Calculated properties

PBEsol gives BiCrSe2 (R-3m, #166) (constrained to the CrBiS2 lattice) a density of states within about 0.4 eV of the Fermi energy of 0.388 states/eV per atom and a largest local magnetic moment (spin contribution) of 2.616 Bohr magnetons.
PBEsol gives PtSbSe (P213, #198) a unit-cell parameter a of 6.331 Å, a volumetric mass density of 10.36 g/cm^3, a mean nearest-neighbour (NN) spacing of 2.624 Å and a minimum distance from Pt to any other atom of 2.614 Å. Experimentally, it has a = 6.33 Å.
r2SCAN+rVV10 predicts that InTeCl (C2/m, #12) (remark: doubtful: the cells may differ in a second way, such as a distortion that only some of them made, so their differences needn't come from the stated change) has a directional harmonic mean hole mass ⟨1/mh*⟩⁻¹ of 0.805 m0.
MACE-MPA-0 (machine-learned potential) gives ordered Mg0.2Cd0.8S0.6Se0.4 (R3m, #160) an isotropic shear modulus μ (Hill approximation) of 13.98 GPa, a modulus of elasticity (Hill average) of 38.13 GPa, a second-order elastic constant C11 of 70.50 GPa, a second-order elastic constant C12 of 36.92 GPa, a second-order elastic constant C13 of 31.64 GPa and a second-order elastic constant C33 of 78.00 GPa.
MGGAC gives GeH3Cl (Cmc21, #36) a conduction-band effective mass of 0.63 m0.
HSE06 gives X2-Sc2SiO5 (C2/c, #15) (+1.5% biaxial strain parallel to (001)) a calculated bandgap energy of 6.26 eV.
r2SCAN+rVV10 gives Al4CoNb2 (Cm, #8) ((110)-layered antiferromagnetic order) a net magnetic moment μ of 0.00 μ_B/atom.
r2SCAN predicts that PdRuCr6 (Pm-3, #200) (remark: doubtful) has a mean nearest-neighbour (NN) spacing of 2.247 Å.
HSE06 predicts that ordered LiIn0.5Ga0.5SeTe (P1, #1) has an energy relative to the C2 ordering of 42.45 meV atom⁻¹.
PBEsol predicts that Al2CS (I-42d) (remark: doubtful) has a directional harmonic mean hole mass ⟨1/mh*⟩⁻¹ of 0.487 m0.
rMS-RPBEl predicts that ordered ScAs0.5Sb0.5 (Fd-3m, #227) (remark: doubtful: it includes the strain energy of another functional's geometry) has an energy relative to the P4/mmm ordering of -47.88 meV atom⁻¹.
r2SCAN gives WUN4 (P4/mmm, #123) (+1.5% biaxial strain in (001), no Poisson relaxation) a mean nearest-neighbour (NN) spacing of 2.197 Å, a shortest N–neighbor distance in the first coordination shell of 2.185 Å and a distance from nitrogen to the furthest atom in its first coordination sphere of 2.661 Å.
HSE06 predicts that Zr2La2O7 (C2/m, #12) (+3% biaxial strain in (001), no Poisson relaxation) has a calculated bandgap energy of 5.56 eV.
HSE06 predicts that WZr2C2 (P4/mbm, #127) has a second-order elastic constant C33 of 441.4 GPa, a second-order elastic constant C44 of 111.9 GPa, a Poisson's ratio from the Hill-averaged bulk and shear moduli of 0.251, a longitudinal acoustic velocity (polycrystalline average) of 6.523 km/s, a polycrystalline shear wave velocity of 3.761 km/s and a Debye temperature ΘD from the average sound velocity of 531.4 K.
r2SCAN gives SrPd2Si2 (P4/nmm) a bulk modulus of 102 GPa.
LDA gives MoBaSbO6 (P-31c, #163) (remark: doubtful: it includes the strain energy of another functional's geometry) an E_f of -2.31 eV/atom.